Task: estimate the r²SCAN+rVV10 result for BiRuS (P2$_1$/c, no. 14).
Answer: calculated energy band gap 0.49 eV

Q: What does DFT (r2SCAN) give for a Be$_2$GeSiBN$_5$(301) slab (C2, no. 5)?
A: The surface energy per unit area is 2.54 J/m2.

Task: estimate the DFT (r2SCAN) result for Ti$_2$OsAl (Fm-3m, no. 225).
Answer: ΔE$_f$ -0.51 eV per atom

Q: What does DFT (r2SCAN) give for the (103) surface of Li2Zn3SnS6 (P-421m)?
A: The surface energy per unit area is 0.51 J/m2.

Q: What does DFT (r2SCAN) give for the (201) surface of ErPd3Ge2 (C2/m)?
A: The surface energy per unit area is 1.39 J/m2.

Q: What does r²SCAN+rVV10 give for the (010) surface of BeAl2SeS3 (Pnma)?
A: The surface energy per unit area is 0.31 J/m2.

Q: What does r²SCAN+rVV10 give for GdBi$_8$Ge$_7$SbTe$_{19}$ (Cm, no. 8)?
A: The volume per atom is 31.7 Å^3/atom.

Task: estimate the r²SCAN+rVV10 result for a rocksalt LaS(100) slab.
Answer: vacuum work function 2.13 eV
In experiments on LaS (phase not stated), the work function is 3.73 eV (1500 K, thermionic emission).

Task: estimate the DFT (r2SCAN) result for Ge$_2$Ta$_2$O$_9$ (C2/c, no. 15).
Answer: shear elastic modulus 96 GPa and Young's modulus of elasticity 242 GPa

Q: What does DFT (r2SCAN) give for AgCu₄Ce (F4̄3m)?
A: The ΔE$_f$ is -0.15 eV per atom.

Task: estimate the r²SCAN+U result for La2CoFeO6 (R-3).
Answer: shear elastic modulus 82 GPa and Young's modulus of elasticity 214 GPa

Q: What does DFT (r2SCAN) give for cubic La$_2$O$_3$ (Ia-3, no. 206)?
A: The volume per atom is 18.4 Å^3/atom.
Experiment gives it a volume of 18.62 Å³/atom (diffraction).

Q: What does RPBE give for a Sc$_5$Se$_5$S$_3$(001) slab (P2$_1$, no. 4)?
A: The E$_{ad}$ of H using RPBE is 0.30 eV, the DFT-RPBE OH adsorption energy is 0.02 eV and the H adsorption energy minus OH adsorption energy (RPBE) is 0.28 eV.

Task: estimate the DFT (r2SCAN) result for an Y$_5$Bi$_2$InS$_{12}$(110) slab (C2/c, no. 15).
Answer: surface energy per unit area 0.52 J/m2

Task: estimate the DFT (r2SCAN) result for Ti$_3$WC$_3$N (Pm-3m, no. 221).
Answer: net magnetization 0.00 μB per atom

Task: estimate the DFT (r2SCAN) result for an Y$_2$Pd$_6$B(112) slab (P4/mmm, no. 123).
Answer: surface energy per unit area 1.32 J/m2

Q: What does DFT (r2SCAN) give for a ScHfSi$_2$(001) slab (Amm2, no. 38)?
A: The surface energy per unit area is 1.68 J/m2.

Q: What does DFT (r2SCAN) give for interstitial O (O$_{\mathrm{i}}$) in A15 Nb$_3$Ir?
A: The binding energy of a single interstitial O atom is 1.94 eV, the relaxation volume of one O interstitial is 9.6 Å³ and the change in total magnetic moment of the cell on adding one O atom is 0.00 Bohr magnetons.

Q: What does learned potential, on a structure that it relaxed and DFT didn't give for the (001) surface of ZrSiP (P4/nmm) (slab: large)?
A: The MLIP adsorption energy of H (MLIP-relaxed structure, no DFT relaxation) is -0.63 eV, the MLIP adsorption energy of S (MLIP-relaxed structure, no DFT relaxation) is -0.78 eV and the hydrogen adsorption energy minus sulfur adsorption energy from a machine-learning force field (MLFF), on an MLFF-optimised structure not optimised by DFT is 0.15 eV.

Task: estimate the r²SCAN+rVV10 result for Mg$_2$HgSe$_3$ (Cc, no. 9).
Answer: calculated density 4.99 g/cm3, formation energy ΔE$_{cp}$ relative to the most competing phases 33 meV/atom and cohesive energy per atom 3.11 eV per atom

Q: What does DFT (PBEsol) give for Nd$_2$CuGa$_3$ (Imm2, no. 44)?
A: The B$_0$ is 81 GPa.

Q: What does DFT (r2SCAN) give for FeB$_2$ (Pmma, no. 51)?
A: The shear elastic modulus is 167 GPa and the Young's modulus of elasticity is 400 GPa.

Q: What does DFT (r2SCAN) give for SrCa2F6 (I4/mmm)?
A: The calculated density is 3.64 g/cm3, the formation energy ΔE$_{cp}$ relative to the most competing phases is 14 meV/atom and the cohesive energy per atom is 5.46 eV per atom.

Task: estimate the DFT (r2SCAN) result for a Ba$_2$PdPt(10-12) slab (P-3m1, no. 164).
Answer: surface energy per unit area 0.64 J/m2

Task: estimate the DFT (r2SCAN) result for the (310) surface of Nb5Si3 (I4/mcm).
Answer: vacuum work function 4.02 eV

Task: estimate the DFT (r2SCAN) result for NaLi2In4Rh5F30 (P-3).
Answer: volume per atom 12.7 Å^3/atom

Q: What does DFT (r2SCAN) give for a Zr$_2$WOs$_3$(0001) slab (R-3m, no. 166)?
A: The surface energy per unit area is 2.92 J/m2.

Task: estimate the hybrid DFT (HSE06) result for CsKMg$_2$F$_6$ (Cmcm, no. 63).
Answer: calculated smallest valence-to-conduction band separation at the same k-point 8.77 eV

Task: estimate the DFT (r2SCAN) result for K$_2$InCr$_2$HfSe$_8$ (C2/m, no. 12).
Answer: site magnetic moment (max.) 2.91 Bohr magnetons, magnetization 0.00 T, spin polarization ratio at the Fermi energy (absolute value) 0.00 % and magnetic energy difference ΔE = E$_{other}$ − E$_{FM}$ (lowest-energy other order) -8 meV per magnetic atom

Q: What does DFT (r2SCAN) give for Sc₄Y₂CaSrSi₄S₄ (P2₁/m)?
A: The volume per atom is 20.5 Å^3/atom.

Q: What does hybrid DFT (HSE06) give for CsRbSiTe3 (P2/m)?
A: The calculated smallest valence-to-conduction band separation at the same k-point is 1.82 eV.

Task: estimate the the study of doping limits (r²SCAN+rVV10, against HSE06's band edges) result for Mg$_2$GaSbN$_4$ (Pc, no. 7).
Answer: p-type Fermi-level pinning energy above the valence-band maximum 1.29 eV, n-type doping limit (E$_{CBM}$ − E$_F$) 0.59 eV and minimum of the electron and hole doping limits 0.59 eV